Simulation summary

Task: estimate the MACE-MPA-0 (machine-learned potential) result for NaGaO2 in Pna21.
Answer: V/N 14 A^3/atom
In experiments on it, the volume is 13.12 Å³/atom (diffraction).

Task: estimate the PET-OMat-S (machine-learned potential) result for beta-MoGe<sub>2</sub> in #139 (+1% equibiaxial strain in (001), other strain components zero).
Answer: strain energy per atom 3.643 meV atom⁻¹ and ⟨σ<sub>∥</sub>⟩ (tension positive) 3.725 GPa